DFT (PBE) gives SnInAg in Cm (-1% biaxial strain in the (010) plane) a computed VBM–CBM gap of 0.00 eV.
PBE+D3(BJ) predicts that Al3P2As in P3m1 has an effective mass of electrons of 0.32 m_0.
r2SCAN meta-GGA predicts that MnCl3 in R-3 has a magnetic moment of 1.00 Bohr magnetons per atom.
RPBE predicts that Ga9ScLu2 in P-3m1 has a volume of 19.3 Å3/atom.
MS2 predicts that W2VTiN2 in C2 has a DOS within ~0.4 eV of EF of 0.427 states/eV per atom.
rev-vdW-DF2 gives Ge2Sb4Se3Te5 in R3m a volume of 28.1 Å3/atom.
r2SCAN meta-GGA gives InAgO in P-42m an enthalpy of formation of -0.30 eV atom⁻¹.
DFT (PBEsol) predicts that Ti3La2Li2Se10 in I4/mmm (at 4 GPa) has a lattice parameter a of 4.944 angstrom, a c lattice constant of 28.34 angstrom, a ρ of 5.875 g/cc, an average distance from each atom to its closest neighbor of 2.512 angstrom and an average distance from the Se site to its first coordination shell of 2.477 angstrom.
DFT (PBE) gives TiSi in Cmmm (at 5 GPa) a DOS within ~0.2 eV of EF of 0.535 states/eV per atom.
r2SCAN meta-GGA predicts that BiSb3Se2Te4 in Imm2 (at 0.5 GPa) has a computed VBM–CBM gap of 0.00 eV.
DFT (PBEsol) predicts that MoZrC2 in P4/mmm (+2.25% uniaxial strain along [001]) has a lattice parameter a of 3.172 angstrom, a c lattice constant of 4.561 angstrom, a ρ of 7.645 g/cc, an average distance from each atom to its closest neighbor of 2.243 angstrom, a shortest C–neighbor distance in the first coordination shell of 2.243 angstrom and a maximum first-shell bond length around carbon of 2.280 angstrom.
PBE0@PBE gives AlGa5N6 in R3 a computed lowest direct band-gap energy E_dir of 3.997 eV.
AM05 predicts that ordered Sn0.25Ge0.75Te in Cm has a reciprocal of the direction-averaged inverse hole effective mass of 0.076 m_0.
rSCAN predicts that SnZrPb2Se6 in Cm has an enthalpy of formation of -0.72 eV atom⁻¹.
PET-OMat-S (machine-learned potential) predicts that hcp Zn in P63/mmc (+2% uniaxial strain along [0001]) has a volume of 15.1 Å3/atom. In the lab, unstrained Zn (P63/mmc) shows a volume of 15.21 Å³/atom (diffraction).
DFT (PBEsol) predicts that VMnAl2B2 in Amm2 (+2% biaxial strain in the (001) plane, other dimensions held) has a DOS within ~0.2 eV of EF of 0.400 states/eV per atom, a spin polarization near EF of 18.05 %, a maximum site-projected spin moment of 1.130 μB and an average in-plane normal stress (+ tensile, − compressive) of 7.678 GPa.